Measurements on unstrained Ti2Pd (I4/mmm) find a volume of 16.00 Å³/atom (diffraction). MoSi2-type Ti2Pd (I4/mmm) (-0.75% uniaxial strain along [100]) was studied in LDA, where its volume per atom equals 15.0 Å^3/atom. Cu2CdSnS2Te2 (C2) was studied in HSE06, where its computed VBM–CBM gap equals 0.97 eV. Ga<sub>7</sub>Hf (Fm-3m) was studied in LDA, where its ΔH<sub>f</sub> equals -0.15 eV/atom. Within PET-OMat-S (machine-learned potential), FeAlSr<sub>2</sub>O<sub>6</sub> (Fm-3m) (remark: not the ground state) is found to have a bulk modulus B of 98 GPa. Ga2 Mo1 Ta2 V1 (#115) (in the unit cell of Hf2VMoGa2) was studied in PBEsol, where its near-Fermi-level density of states (DOS, window half-width ≈ 0.2 eV) equals 0.431 states/eV per atom. Cd<sub>2</sub>MgBeTe<sub>3</sub>Se (Cm) was studied in PBEsol, where its hole effective mass m<sub>h</sub>* harmonically averaged over directions equals 0.308 m₀, its G<sub>VRH</sub> equals 17.68 GPa, its Young's modulus (Voigt–Reuss–Hill average) equals 47.04 GPa, its highest Γ-point phonon frequency of the simulation cell equals 418.1 1/cm, its enthalpy of mixing ΔH<sub>mix</sub> from the P-42m end members BeMgCd<sub>2</sub>Te<sub>4</sub> and BeMgCd<sub>2</sub>Se<sub>4</sub> equals 11.93 meV per atom and its ν (Hill average) equals 0.330. Sn<sub>3</sub>CaTe<sub>4</sub> (Pm-3m) was studied in PET-OMAD-S (machine-learned potential), where its bulk modulus B equals 40 GPa. Within LDA, ScTi3N4 (Pm-3m) (on the lattice of ScHf3N4) is found to have a near-Fermi-level density of states (DOS, window half-width ≈ 0.2 eV) of 0.494 states/eV per atom.